First-principles data

| compound | symmetry | case | method | result | experimental value |
|---|---|---|---|---|---|
| 2H-barium nickelate | P6_3/mmc | O-site Br (BrO), 8.33% Br doping | DFT-HSE06 | a-axis lattice constant 5.821 Å; unit-cell edge length c 4.957 Å; average distance from the impurity site to the 2 nearest atoms 2.607 Å; change in average atomic volume 10.35 % | - |
| 1T-platinum disulfide | - | Pt-site B (BPt), substituted fraction x = 1/9 | rev-vdW-DF2 | a-axis lattice constant 3.555 Å; unit-cell edge length c 5.048 Å; average distance from the impurity site to the 6 nearest atoms 2.337 Å; change in average atomic volume -1.408 % | - |
| La4SbAs2Te | P2/m | Te-site Se (SeTe), substituted fraction x = 1/4 | DFT-r2SCAN | a-axis lattice constant 7.734 Å; b lattice parameter 4.465 Å; unit-cell edge length c 7.808 Å; average distance from the impurity site to the 6 nearest atoms 3.194 Å; change in average atomic volume -1.002 % | - |
| TiSn3S7Se | R3m | S-site As (AsS) (site 3 of 3), substituted fraction x = 1/14 | DFT-r2SCAN | a-axis lattice constant 7.539 Å; unit-cell edge length c 17.32 Å; average distance from the impurity site to the 3 nearest atoms 2.674 Å; change in average atomic volume 1.424 % | - |
| stannite-type Cu2HgSnTe4 | - | Cu-site Be (BeCu), substituted fraction x = 1/8 | DFT-r2SCAN | a-axis lattice constant 6.257 Å; unit-cell edge length c 12.40 Å; average distance from the impurity site to the 4 nearest atoms 2.509 Å; change in average atomic volume 0.154 % | - |
| Zr4AlC2Sb | P-6m2 | - | DFT-r2SCAN | a-axis lattice constant 3.376 Å; unit-cell edge length c 14.33 Å | - |
| B19 TiPd | Pmma | - | DFT-PBEsol | a-axis lattice constant 4.525 Å; b lattice parameter 2.759 Å; unit-cell edge length c 4.837 Å; density 8.485 g/cm3; mean nearest-neighbour distance 2.705 Å; min. internuclear distance 2.705 Å | a = 4.55 Å (powder, X-ray diffraction, on the paper's own axes) |
| InAuNiSn | P3m1 | - | DFT-r2SCAN | a-axis lattice constant 4.148 Å; unit-cell edge length c 15.75 Å | - |
| Ta2RuAl3 | P63/mmc | - | DFT-r2SCAN | a-axis lattice constant 5.116 Å; unit-cell edge length c 8.075 Å; density 9.868 g/cm3; mean nearest-neighbour distance 2.649 Å; min. internuclear distance 2.512 Å | - |
| ikunolite (Bi4S3) | R-3m | Te substituting for S (6-fold site), 1 in 12 | r2SCAN+D3(BJ) | a-axis lattice constant 4.187 Å; unit-cell edge length c 40.07 Å; average distance from the impurity site to the 6 nearest atoms 3.122 Å; change in average atomic volume 1.572 % | - |
| Al3NPAs | P1 | N-site C (CN) (site 2 of 2), substituted fraction x = 1/4 | DFT-r2SCAN | a-axis lattice constant 3.595 Å; b lattice parameter 6.095 Å; unit-cell edge length c 9.650 Å; average distance from the impurity site to the 4 nearest atoms 2.008 Å; change in average atomic volume 0.017 % | - |
| Ta2Si (ditantalum silicide) | I4/mcm | - | DFT-r2SCAN | a-axis lattice constant 6.168 Å; unit-cell edge length c 5.050 Å | a = 6.157, c = 5.04 Å (CuAl2 type) |
| shcherbinaite (vanadium(V) oxide) | - | vanadium-site Zn (Zn_V), substituted fraction x = 1/8 | DFT-r2SCAN | a-axis lattice constant 3.530 Å; b lattice parameter 11.91 Å; unit-cell edge length c 4.150 Å; average distance from the impurity site to the 5 nearest atoms 2.003 Å; change in average atomic volume -2.244 % | - |
| Na4InBr5 | - | (100)-oriented film, ~14 Å thick ({310} of the parent cubic lattice) | DFT-PBEsol | a-axis lattice constant 6.119 Å; b lattice parameter 9.580 Å; mean nearest-neighbour distance 2.910 Å; vertical distance between the top and bottom atoms 13.11 Å | - |
| Al2PAs | - | (110) film, about 8 Å thick | DFT-PBEsol | a-axis lattice constant 6.820 Å; b lattice parameter 6.820 Å; mean nearest-neighbour distance 2.364 Å; vertical distance between the top and bottom atoms 6.413 Å | - |
| Ti3Si | Cmcm | Si-site Al (AlSi), substituted fraction x = 1/8 | DFT-r2SCAN | a-axis lattice constant 5.745 Å; b lattice parameter 9.613 Å; unit-cell edge length c 4.515 Å; average distance from the impurity site to the 12 nearest atoms 2.816 Å; change in average atomic volume 0.880 % | - |